Computed values

crystal & space group & theory & result \\
\hline
ordered Mg$_{0.25}$Zn$_{0.75}$Se & P$\bar{4}$m2 & an optimally tuned hybrid (PBE-based) & tuned short-range Fock exchange fraction α 41.3 %; position variance ⟨r²⟩ − ⟨r⟩² of the tuning Wannier function 2.29 Å² \\
MnPdSn & F$\bar{4}$3m & r²SCAN & net magnetic moment μ 1.35 μ_B/atom \\
LaYbSb & I4/mmm & the Hubbard-I limit (on PBEsol, with multiplets scaled to measurement) & Hubbard-I f-ion valence 2 \\
Zn$_{3}$In$_{2}$S$_{6}$ & P3m1 & a fit to the RPA's screening (on r2SCAN's bands) & screening parameter 1.24 Å⁻¹ \\